First-principles data

PBE predicts that ordered HfGe0.5Si0.5O4 in I-4 has a unit-cell edge length a of 4.819 Å, a c lattice constant of 10.56 Å, a theoretical density of 7.932 g/cm3 and a mean nearest-neighbour (NN) spacing of 1.798 Å.
r2SCAN gives Ru3Cu2NiAl6 in Cmmm a unit-cell edge length a of 4.278 Å, a b lattice parameter of 12.83 Å, a c lattice constant of 5.656 Å, a theoretical density of 6.961 g/cm3, a mean nearest-neighbour (NN) spacing of 2.540 Å and a smallest first-neighbour distance of ruthenium of 2.521 Å.
PBE+U predicts that Hg2VO4 in Fd-3m has a unit-cell edge length a of 9.428 Å.
r2SCAN gives ordered Ga0.5Al0.5P in P3m1 (uniaxially strained by -0.5% along [0001]) a unit-cell edge length a of 3.858 Å, a c lattice constant of 6.317 Å, a theoretical density of 3.235 g/cm3, a mean nearest-neighbour (NN) spacing of 2.363 Å, a smallest first-neighbour distance of phosphorus of 2.361 Å and a largest P–ligand distance in the first coordination shell of 2.373 Å.
PBEsol gives CuAu-I ordered In0.5Ga0.5As (at 6 GPa) a unit-cell edge length a of 4.035 Å, a c lattice constant of 5.749 Å, a theoretical density of 5.932 g/cm3, a mean nearest-neighbour (NN) spacing of 2.444 Å, a smallest first-neighbour distance of arsenic of 2.410 Å and a largest As–ligand distance in the first coordination shell of 2.548 Å.
In experiments on VNi2 (Immm), a = 2.559, b = 3.549, c = 7.641 Å (diffraction, on the paper's own axes). PBE predicts that MoPt2-type VNi2 has a unit-cell edge length a of 2.536 Å, a b lattice parameter of 3.562 Å, a c lattice constant of 7.613 Å, a theoretical density of 8.128 g/cm3, a mean nearest-neighbour (NN) spacing of 2.523 Å and a smallest first-neighbour distance of nickel of 2.520 Å.
PBEsol gives TaNb2P3 in Cm (uniaxially strained by -3% along [010]) a unit-cell edge length a of 11.88 Å, a b lattice parameter of 3.216 Å, a c lattice constant of 10.05 Å, a theoretical density of 8.284 g/cm3, a mean nearest-neighbour (NN) spacing of 2.504 Å and a smallest first-neighbour distance of niobium of 2.501 Å.
PBE+U predicts that AgMnSi2O6 in C2/c has a unit-cell edge length a of 10.06 Å, a b lattice parameter of 9.193 Å, a c lattice constant of 5.365 Å and a β angle of the conventional unit cell of 109.3 degrees.
When MoCo3 (P63/mmc) is measured, a = 5.125, c = 4.112 Å (diffraction). PBE gives D019 MoCo3 a unit-cell edge length a of 5.103 Å, a c lattice constant of 4.084 Å, a theoretical density of 9.835 g/cm3 and a mean nearest-neighbour (NN) spacing of 2.497 Å.
PBEsol predicts that V2Ir3Cu3 in P-4m2 (at 15 GPa) has a unit-cell edge length a of 3.609 Å, a c lattice constant of 7.446 Å, a theoretical density of 14.88 g/cm3 and a mean nearest-neighbour (NN) spacing of 2.540 Å.
PBE gives W2MoO9 in P4/mmm (at 10 GPa) a unit-cell edge length a of 3.778 Å, a c lattice constant of 11.33 Å, a theoretical density of 6.237 g/cm3, a mean nearest-neighbour (NN) spacing of 1.887 Å, a smallest first-neighbour distance of oxygen of 1.881 Å and a largest O–ligand distance in the first coordination shell of 1.894 Å.
PBEsol gives TaNb2V3N6 in Pm (uniaxially strained by -2% along [010]) a unit-cell edge length a of 5.651 Å, a b lattice parameter of 2.787 Å, a c lattice constant of 7.398 Å, a theoretical density of 8.816 g/cm3, a mean nearest-neighbour (NN) spacing of 2.094 Å and a smallest first-neighbour distance of niobium of 2.105 Å.
PBEsol predicts that In2Ga3AlN6 in Cm has a unit-cell edge length a of 17.16 Å, a b lattice parameter of 3.276 Å, a c lattice constant of 5.672 Å, a theoretical density of 6.068 g/cm3, a mean nearest-neighbour (NN) spacing of 1.950 Å and a β angle of the conventional unit cell of 109.3 degrees.
Measurements on unstrained MnBi2Te4 (R-3m) find a = 4.309, c = 40.679 Å (10 K, neutron powder diffraction). rev-vdW-DF2 predicts that MnBi2Te4 in R-3m ((0001) plane strained biaxially by -3%) has a unit-cell edge length a of 4.189 Å, a c lattice constant of 42.30 Å, a theoretical density of 7.622 g/cm3, a mean nearest-neighbour (NN) spacing of 2.966 Å, a smallest first-neighbour distance of bismuth of 3.036 Å and a largest Bi–ligand distance in the first coordination shell of 3.280 Å.
PBEsol predicts that ordered Ta0.4Nb0.6N in P-6m2 has a unit-cell edge length a of 2.931 Å, a c lattice constant of 14.32 Å, a theoretical density of 11.08 g/cm3 and a mean nearest-neighbour (NN) spacing of 2.214 Å.
rev-vdW-DF2 gives TiReSe4 in P-6m2 (at 1.5 GPa) a unit-cell edge length a of 3.401 Å, a c lattice constant of 12.19 Å, a theoretical density of 7.479 g/cm3 and a mean nearest-neighbour (NN) spacing of 2.538 Å.
r2SCAN predicts that AgGaSeS in I212121 ((001) plane strained biaxially by -1%) has a unit-cell edge length a of 5.700 Å, a b lattice parameter of 5.922 Å, a c lattice constant of 10.87 Å, a theoretical density of 5.226 g/cm3, a mean nearest-neighbour (NN) spacing of 2.384 Å and a smallest first-neighbour distance of sulfur of 2.299 Å.
PBE predicts that HfMo3N4 in C2/m has a unit-cell edge length a of 12.46 Å, a b lattice parameter of 2.941 Å, a c lattice constant of 5.014 Å, a theoretical density of 10.28 g/cm3, a mean nearest-neighbour (NN) spacing of 2.186 Å and a β angle of the conventional unit cell of 113.3 degrees.
PBE+U gives Co3As4O14 in P-1 a unit-cell edge length a of 5.024 Å, a b lattice parameter of 7.558 Å and a c lattice constant of 8.256 Å.
rev-vdW-DF2 gives ordered GeS0.25Se0.75 in Pm (uniaxially strained by +0.5% along [001]) a unit-cell edge length a of 4.362 Å, a b lattice parameter of 3.841 Å, a c lattice constant of 10.94 Å, a theoretical density of 5.070 g/cm3, a mean nearest-neighbour (NN) spacing of 2.544 Å and a smallest first-neighbour distance of selenium of 2.586 Å.
In the lab, NiFe (tetrataenite, P4/mmm) at ambient pressure shows a density of 8.275 g/cm³ (calculated from cell). In the lab, NiFe (tetrataenite, tetraauricupride type, P4/mmm) at ambient pressure shows a = 2.533, c = 3.582 Å (primitive tetragonal cell, Z=1). PBE predicts that tetrataenite (NiFe) (at 5 GPa) has a unit-cell edge length a of 2.494 Å, a c lattice constant of 3.561 Å, a theoretical density of 8.585 g/cm3, a mean nearest-neighbour (NN) spacing of 2.494 Å, a smallest first-neighbour distance of iron of 2.494 Å and a largest Fe–ligand distance in the first coordination shell of 2.506 Å.
Experiment gives unstrained La3AgSiS7 (hexagonal, P63) a = 10.39 Å. PBE gives La3AgSiS7 in P63 ((0001) plane strained biaxially by -1%) a unit-cell edge length a of 10.38 Å, a c lattice constant of 5.885 Å, a theoretical density of 4.695 g/cm3, a mean nearest-neighbour (NN) spacing of 2.435 Å, a smallest first-neighbour distance of lanthanum of 2.913 Å and a largest La–ligand distance in the first coordination shell of 3.727 Å.
PBE predicts that Ba2LaSbO6 in R-3 (-2% biaxial strain in the (0001) plane) has a unit-cell edge length a of 6.061 Å, a c lattice constant of 15.31 Å, a theoretical density of 6.455 g/cm3, a mean nearest-neighbour (NN) spacing of 2.194 Å, a smallest first-neighbour distance of barium of 2.735 Å and a largest Ba–ligand distance in the first coordination shell of 2.735 Å.
Experiment gives LiIrAl2 (Fm-3m) a = 6.006 Å (diffraction). PBE gives LiIrAl2 in Fm-3m a unit-cell edge length a of 6.040 Å, a theoretical density of 7.630 g/cm3 and a mean nearest-neighbour (NN) spacing of 2.615 Å.